Computed values

Crystal, Space group, Functional, Mean atomic volume [Å³ per atom], lab value
Cs6OBr4, R-3c, SevenNet-0 (machine-learned potential), 45.6, -
YInN2, P3m1, SevenNet-0 (machine-learned potential), 17.3, -
Cs2PbCdCl6, P4/mmm, DFT-PBE, 33.8, -
spinel CdCr2Se4, Fd-3m, DFT-PBEsol, 21.7, volume 22.07 Å³/atom (diffraction)
CaCu2O3, Pmmn, optB88-vdW, 12.3, -
hexagonal CdS, -, DFT-PBEsol, 24.8, volume 25.12 Å³/atom (diffraction)
WO3, Cmcm, DFT-PBEsol, 13.9, WO3 (P21/c): volume 13.24 Å³/atom (diffraction)
chalcopyrite ZnGeAs2, I-42d, DFT-PBE, 23.5, volume 22.40 Å³/atom (diffraction)
TiN, -, PET-OMat-S (machine-learned potential), 9.6, volume 9.51 Å³/atom (diffraction)
zinc-blende Si0.5Sn0.5, -, PET-OMAD-S (machine-learned potential), 26.9, -
marcasite FeTe2, Pnnm, SevenNet-0 (machine-learned potential), 21.3, volume 21.44 Å³/atom (diffraction)
2H-PbI2, P-3m1, PBE+D3(BJ), 41.8, volume 41.79 Å³/atom (diffraction)